Simulation summary

| crystal | symmetry | system | functional | remark | result | experiment |
|---|---|---|---|---|---|---|
| In2Al2P3As | R3m | +2% uniaxial strain along [0001], other dimensions held | r²SCAN | doubtful | mean high-frequency relative permittivity 8.855; long-wavelength index of refraction (isotropic average) 2.976 | - |
| monoclinic VSi3C4 | Cm, No. 8 | - | GGA-PBEsol | - | density of states within about 0.2 eV of the Fermi energy 0.333 states/eV per atom; electron spin polarization in an energy window around E_F 48.13 %; highest spin magnetic moment among all atomic sites 0.612 Bohr magnetons | - |
| tetragonal BaRh2B2 | I4/mmm, No. 139 | - | MACE-MPA-0 (machine-learned potential) | - | cell volume per atom 18.1 Å³ per atom | volume 17.24 Å³/atom (diffraction) |
| hexagonal MgAg2Zn3 | P6/mmm, No. 191 | - | HISS | - | cell volume per atom 17.6 Å³ per atom | - |
| orthorhombic Be4SO3 | Amm2, No. 38 | biaxially strained by +1% in the (001) plane | GGA-PBEsol | - | cell volume per atom 9.0 Å³ per atom | - |
| trigonal BaSnSb2O8 | P-3m1, No. 164 | - | PBEsol+D3(BJ) | - | m_e* 0.34 m0 | - |
| trigonal MoSeTe | P-3m1, No. 164 | - | rVV10 | - | calculated density 7.048 g cm⁻³; mean distance to the closest neighbouring atom 2.685 Å; lattice parameter a 3.487 Å; c lattice constant 13.54 Å; average of the 6 shortest interatomic distances from the Mo site 2.685 Å | - |
| rhombohedral K2AlTlI6 | R3, No. 146 | - | PET-OMat-S (machine-learned potential) | - | lowest zone-center optical phonon frequency (negative if imaginary) 29.03 cm⁻¹ | - |
| InAl5As4Sb2 | P3m1 | - | PET-OMAD-S (machine-learned potential) | - | single-crystal elastic constant C44 25.35 GPa; polycrystalline Poisson's ratio ν (Hill average) 0.290; Vickers hardness (empirical model) 4.257 GPa; longitudinal acoustic velocity (polycrystalline average) 4.721 km s⁻¹; polycrystalline transverse sound velocity 2.565 km s⁻¹; elastic Debye temperature θ_D 289.1 K | - |
| SrRh2As2 | I4/mmm | - | r²SCAN | - | basal-plane resistivity due to electron-phonon scattering at room temperature 43.59 μΩ-cm; phonon contribution to the c-axis resistivity at room temperature 42.84 μΩ-cm; electron-phonon mass enhancement parameter λ 0.603; electronic mean free path ℓ at room temperature 3.718 nm | - |
| rhombohedral PtCoO2 | R-3m, No. 166 | - | r²SCAN | - | lattice parameter a 2.822 Å; c lattice constant 17.80 Å; calculated density 11.61 g cm⁻³; mean distance to the closest neighbouring atom 1.921 Å; minimum first-shell coordination distance d_min of O 1.894 Å; longest O–neighbour distance in the first coordination sphere 2.000 Å | a = 2.82, c = 17.8 Å (delafossite) |
| tetragonal Ga2AlN3 | I-4m2, No. 119 | biaxially strained by -0.75% in the (110) plane | SevenNet-0 (machine-learned potential) | - | total energy per atom referenced to zero strain 0.930 meV/atom; average of the two in-plane principal stresses (tension taken as positive) -1.750 GPa | - |